First-principles data

- PbI$_2$ [P6$_3$mc, no. 186], 2D sheet, 3 layers: HSE06@PBE computed minimum vertical band gap 2.964 eV [measured: bulk PbI2 (4-layer polytype, P63mc): band gap = 2.56 eV (4.2 K)]
- CuPt-ordered InGaP2 [R3m], (11-20) surface, 4.0 Å film: DFT (LDA) conduction band minimum below the vacuum level 3.9 eV
- ZnTe, (10$\bar{1}$0)-oriented film, about 7 Å thick, with Se for the outermost Te: DFT-PBE conduction band minimum below the vacuum level 3.8 eV
- (111) B32 ZnLi surface, 14.0 Å film: DFT-PBE (remark: doubtful: it includes the strain energy of another functional's geometry) γ$_{surf}$ 0.8 J/m^2
- In4AlP2As3 [Cm]: DFT-r2SCAN V/N 26 A^3/atom
- AlGaInAs$_3$ [P1, no. 1], neutral $\mathrm{Al_{Ga}}$ (site 2 of 2), 24-atom cell: DFT-PBE mean outward NN displacement Δr around the defect -0.014 angstrom, largest displacement magnitude among host-lattice atoms 0.021 angstrom
- Sr2CuO3 [Immm]: DFT-PBE average DOS within approximately ±0.4 eV of the Fermi level 0.133 states/eV per atom
- (010) Ga$_2$In$_2$PAs$_3$ surface [Cm, no. 8], 8.2 Å film: DFT-PBEsol computed bandgap energy 1.1 eV
- (001) SnSi$_3$ surface [Cmcm, no. 63], 6.0 Å film, hydrogen-capped: DFT (LDA) conduction band minimum below the vacuum level 3.5 eV
- Nb2CN [Imm2], (100) surface, 9.0 Å film: DFT-PBEsol WF 3.6 eV
- GaFeMnAs [P2$_1$, no. 4]: DFT-PBEsol a 4.640 angstrom, cell parameter along the b axis 4.628 angstrom, cell length c 4.686 angstrom, ρ$_{calc}$ 8.439 g/cm³, average nearest-neighbor distance ⟨d$_{NN}$⟩ 2.351 angstrom, lattice parameter β (conventional cell) 92.27 degrees
- Ca$_2$AsCl [P3m1, no. 156]: DFT-PBEsol a 4.312 angstrom, cell length c 7.230 angstrom, ρ$_{calc}$ 2.717 g/cm³, average nearest-neighbor distance ⟨d$_{NN}$⟩ 2.810 angstrom, mean interatomic distance between chlorine and its 4 nearest neighbouring atoms 2.903 angstrom